Calculated properties

HSE06 gives Ir₃P₈Rh (space group #1) a density of 8.581 g/cm³, a mean distance to the nearest neighbour of 2.242 Å, a lattice constant a of 5.728 Å, a lattice constant b of 5.782 Å, a lattice constant c of 5.833 Å and a mean distance from Rh to its 6 nearest neighbours of 2.356 Å. HSE06 gives ordered Sr₁.₅Ca₀.₅AuO₂Cl (space group #6) a density of 5.360 g/cm³, a mean distance to the nearest neighbour of 2.302 Å, a lattice constant a of 6.874 Å, a lattice constant b of 3.964 Å, a lattice constant c of 9.727 Å and a β of the conventional cell of 103.6 °. HSE06 gives Na4InRh3Se8 (space group R-3m) a density of 5.604 g/cm³, a mean distance to the nearest neighbour of 2.656 Å, a lattice constant a of 7.629 Å, a lattice constant c of 20.24 Å, a mean distance from Rh to its 6 nearest neighbours of 2.524 Å and a mean distance from In to its 6 nearest neighbours of 2.702 Å. PBEsol gives ordered Ba₀.₅Ca₁.₅SnSb₂ (space group #5) a density of 5.412 g/cm³, a mean distance to the nearest neighbour of 3.153 Å, a lattice constant a of 8.593 Å, a lattice constant b of 9.259 Å, a lattice constant c of 8.565 Å and a β of the conventional cell of 117.8 °. HSE06 gives TaNbO5 (space group Cm) a density of 4.707 g/cm³, a mean distance to the nearest neighbour of 1.855 Å, a lattice constant b of 6.673 Å, a lattice constant c of 5.801 Å, a β of the conventional cell of 130.9 ° and a mean distance from Nb to its 5 nearest neighbours of 1.919 Å. PBEsol predicts that ordered Hf₀.₇₅Zr₀.₂₅TiMnRu (space group #215) has a density of 10.19 g/cm³, a mean distance to the nearest neighbour of 2.669 Å, a lattice constant a of 6.171 Å, a mean distance from Zr to its 8 nearest neighbours of 2.676 Å and a mean distance from Hf to its 8 nearest neighbours of 2.671 Å. r2SCAN gives AlGa₂Ir₆Zn₃ (space group #65) a density of 15.46 g/cm³, a mean distance to the nearest neighbour of 2.590 Å, a lattice constant a of 4.247 Å, a lattice constant b of 12.74 Å, a lattice constant c of 6.016 Å and a mean distance from Al to its 8 nearest neighbours of 2.587 Å. PBEsol predicts that CdMgS₃Zn (space group #6) has a density of 3.730 g/cm³, a mean distance to the nearest neighbour of 2.389 Å, a lattice constant a of 6.897 Å, a lattice constant b of 3.965 Å, a lattice constant c of 9.980 Å and a β of the conventional cell of 103.3 °. PBEsol predicts that Ag2NiAlTe4 (space group C2) has a density of 6.060 g/cm³, a mean distance to the nearest neighbour of 2.536 Å and a mean distance from Ni to its 4 nearest neighbours of 2.444 Å. r2SCAN gives AgCdLiSSe₃Si (space group #1) a density of 4.567 g/cm³, a mean distance to the nearest neighbour of 2.333 Å, a lattice constant a of 5.710 Å, a lattice constant b of 5.731 Å, a lattice constant c of 7.048 Å and a mean distance from S to its 4 nearest neighbours of 2.417 Å. r2SCAN predicts that Sc4TeSe3 (space group Pm-3m) has a density of 5.173 g/cm³, a mean distance to the nearest neighbour of 2.795 Å, a lattice constant a of 5.591 Å, a mean distance from Se to its 6 nearest neighbours of 2.795 Å and a mean distance from Te to its 6 nearest neighbours of 2.795 Å. r2SCAN predicts that As₃Ga₆N₅Y₂ (space group #38) has a density of 5.679 g/cm³, a mean distance to the nearest neighbour of 2.117 Å, a lattice constant a of 7.877 Å, a lattice constant b of 6.990 Å, a lattice constant c of 9.463 Å and a mean distance from N to its 3 nearest neighbours of 1.999 Å. PBEsol gives NaLi3O4 (space group C2/m) a density of 2.361 g/cm³, a mean distance to the nearest neighbour of 1.794 Å, a lattice constant a of 16.16 Å, a lattice constant b of 3.118 Å, a lattice constant c of 6.485 Å and a β of the conventional cell of 111.8 °. HSE06 predicts that Ba₂H₃In₃Sn₃Sr (space group #146) has a density of 5.649 g/cm³, a mean distance to the nearest neighbour of 2.362 Å, a lattice constant a of 8.199 Å, a lattice constant c of 16.15 Å, a mean distance from Ba to its 3 nearest neighbours of 2.808 Å and a mean distance from Sr to its 3 nearest neighbours of 2.674 Å. r2SCAN gives B₈MnV₅ (space group #5) a density of 5.600 g/cm³, a mean distance to the nearest neighbour of 1.947 Å, a lattice constant a of 4.231 Å, a lattice constant b of 13.13 Å, a lattice constant c of 4.230 Å and a β of the conventional cell of 91.20 °. r2SCAN gives AgCo₄MnTe₈ (space group #216) a density of 7.175 g/cm³, a mean distance to the nearest neighbour of 2.581 Å, a lattice constant a of 10.95 Å and a mean distance from Te to its 4 nearest neighbours of 2.600 Å. HSE06 predicts that O₈SiTi₃ (space group #156) has a density of 1.881 g/cm³, a mean distance to the nearest neighbour of 1.718 Å, a lattice constant a of 5.694 Å, a lattice constant c of 9.423 Å, a mean distance from Si to its 4 nearest neighbours of 1.628 Å and a mean distance from Ti to its 4 nearest neighbours of 1.794 Å. r2SCAN gives YLu7N4Bi4 (space group I-42m) a density of 10.34 g/cm³, a mean distance to the nearest neighbour of 2.452 Å, a lattice constant a of 6.305 Å, a lattice constant c of 17.83 Å, a mean distance from Y to its nearest neighbour of 2.356 Å and a mean distance from Lu to its nearest neighbour of 2.231 Å. PBEsol predicts that Ca6La3AlGa2N3 (space group C2/m) has a density of 4.125 g/cm³, a mean distance to the nearest neighbour of 2.618 Å, a lattice constant a of 12.14 Å, a lattice constant b of 6.796 Å, a lattice constant c of 8.458 Å and a β of the conventional cell of 92.36 °. HSE06 gives Au₂O₃ (space group #43) a density of 11.03 g/cm³, a mean distance to the nearest neighbour of 1.966 Å, a lattice constant a of 10.51 Å, a lattice constant b of 12.82 Å, a lattice constant c of 3.953 Å and a mean distance from Au to its 4 nearest neighbours of 2.008 Å. In the lab, it shows a density of 10.61 g/cm³ and a = 10.52, b = 12.827, c = 3.838 Å (diffraction, on the paper's own axes). HSE06+D3 gives Au4As4SeS3 (space group P1) a density of 7.834 g/cm³, a mean distance to the nearest neighbour of 2.332 Å, a lattice constant a of 5.664 Å, a lattice constant b of 5.836 Å, a lattice constant c of 8.098 Å and a mean distance from S to its 3 nearest neighbours of 2.370 Å. r2SCAN predicts that AuCu₈ (space group #71) has a density of 10.60 g/cm³, a mean distance to the nearest neighbour of 2.498 Å, a lattice constant a of 2.624 Å, a lattice constant b of 7.795 Å, a lattice constant c of 10.80 Å and a mean distance from Cu to its 12 nearest neighbours of 2.584 Å. r2SCAN gives scheelite-type CaMoO₄ (space group #88) a density of 4.253 g/cm³, a mean distance to the nearest neighbour of 1.891 Å, a lattice constant a of 5.236 Å, a lattice constant c of 11.39 Å and a mean distance from Ca to its 8 nearest neighbours of 2.458 Å. As measured, CaMoO4 (I41/a) has a density of 4.256 g/cm³ (scheelite, 298 K, X-ray diffraction) and a = 5.23, c = 11.44 Å. r2SCAN predicts that ordered Sr₁.₅Ca₁.₅Zn₂Ga (space group #156) has a density of 4.045 g/cm³, a mean distance to the nearest neighbour of 3.238 Å, a lattice constant a of 5.327 Å, a lattice constant c of 13.10 Å, a mean distance from Ca to its 8 nearest neighbours of 3.266 Å and a mean distance from Sr to its 8 nearest neighbours of 3.266 Å.